r²SCAN predicts that sulfur replacing nitrogen in rhombohedral NbZrCN [R3m] (25% S) has a near-Fermi-level density of states (DOS, window half-width ≈ 0.4 eV) of 0.226 states/eV per atom. GGA-PBE gives C15 Ni2Hf a near-Fermi-level density of states (DOS, window half-width ≈ 0.4 eV) of 0.757 states/eV per atom. GGA-PBE predicts that a neutral tellurium vacancy (site 3 of 6) in a sheet of Mo4SSeTe6 (24-atom cell) has a near-Fermi-level density of states (DOS, window half-width ≈ 0.4 eV) of 0.392 states/eV per atom. Experiment gives LaFeNi4 (alloy, P6/mmm) an ordered moment of 2.11 μB (for Fe, 20 K, neutron powder diffraction). GGA-PBEsol gives LaFeNi4 [P-6m2] a near-Fermi-level density of states (DOS, window half-width ≈ 0.4 eV) of 1.071 states/eV per atom, a spin polarization near EF of -48.42 % and a largest atomic spin magnetic moment of 2.544 μB. GGA-PBEsol gives a neutral boron vacancy (site 1 of 2) in orthorhombic NiFeB2 [Amm2] (24-atom cell) a near-Fermi-level density of states (DOS, window half-width ≈ 0.4 eV) of 0.474 states/eV per atom, a spin polarization near EF of -10.12 %, a cell spin magnetic moment of 4.006 μB and a largest atomic spin magnetic moment of 0.715 μB. r²SCAN predicts that Ag substituting for Hg in CsCl-type LiHg [Pm-3m] (1 in 16) has a near-Fermi-level density of states (DOS, window half-width ≈ 0.4 eV) of 0.295 states/eV per atom. r²SCAN gives orthorhombic ordered Zr0.5Ti0.5Si2 [Amm2] a near-Fermi-level density of states (DOS, window half-width ≈ 0.4 eV) of 0.260 states/eV per atom. PBE+D3(BJ) predicts that a neutral aluminum vacancy in rhombohedral CuAl [R-3m] (32-atom cell) (remark: doubtful: the k-mesh, or the interpolation on it, may be too coarse) has a near-Fermi-level density of states (DOS, window half-width ≈ 0.4 eV) of 0.338 states/eV per atom. PBE+D3(BJ) gives bismuth replacing tantalum in 1T-tantalum disulfide [P-3m1] (11.1% Bi) (remark: doubtful: the cells may differ in a second way, such as a distortion that only some of them made, so their differences needn't come from the stated change) a near-Fermi-level density of states (DOS, window half-width ≈ 0.4 eV) of 0.314 states/eV per atom. GGA-PBE gives a neutral Hf-on-Zr antisite in Hf2Zr2CN3 [R-3m] (32-atom cell) a near-Fermi-level density of states (DOS, window half-width ≈ 0.4 eV) of 0.290 states/eV per atom. r²SCAN gives L12 Pt3Pb [Pm-3m] a near-Fermi-level density of states (DOS, window half-width ≈ 0.4 eV) of 0.286 states/eV per atom. r²SCAN gives gallium replacing silicon (site 2 of 2) in trigonal VSiC2 [P3m1] (1 in 8) (remark: doubtful: the average over energy may be far from the value at the Fermi level itself, and can even change the other way) a near-Fermi-level density of states (DOS, window half-width ≈ 0.4 eV) of 0.366 states/eV per atom.